Computed values

GGA-PBEsol run on cubic Mg4MoN4 (magnesium molybdenum nitride) [P-43m] (remark: doubtful) finished: maximum atom-resolved spin moment = 1.056 Bohr magnetons
HSE06@PBE run on triclinic Ba2LaRuO6 (barium lanthanum ruthenium oxide) [P-1], +2% axial strain along [100] at fixed cross-section finished: maximum atom-resolved spin moment = 1.995 Bohr magnetons; vs observed: unstrained Ba2LaRuO6 (P-1): ordered moment = 1.96 μB (powder, for Ru, neutron diffraction)
GGA-PBE run on tetragonal ordered Ca0.5Sr0.5MnO3 [P4/mmm] (remark: not the ground state) finished: maximum atom-resolved spin moment = 2.619 Bohr magnetons
r²SCAN run on rhombohedral Cr2FeCoO6 (chromium iron cobalt oxide) [R3] finished: maximum atom-resolved spin moment = 3.877 Bohr magnetons
r²SCAN run on double perovskite WCoBa2O6 finished: maximum atom-resolved spin moment = 2.700 Bohr magnetons; vs observed: ordered moment = 2 μB (for Co, at 2 K, by neutron diffraction, on a powder)
GGA-PBEsol run on rutile-type iron difluoride finished: maximum atom-resolved spin moment = 3.487 Bohr magnetons; vs observed: ordered moment = 4.05 μB (rutile, powder, for Fe, neutron diffraction)
GGA-PBE run on HfNbTi2O8 [P-4m2] finished: maximum atom-resolved spin moment = 0.306 Bohr magnetons
PBE+U run on trigonal Ca5Cr5O14 (calcium chromium oxide) [P-3m1] finished: maximum atom-resolved spin moment = 2.830 Bohr magnetons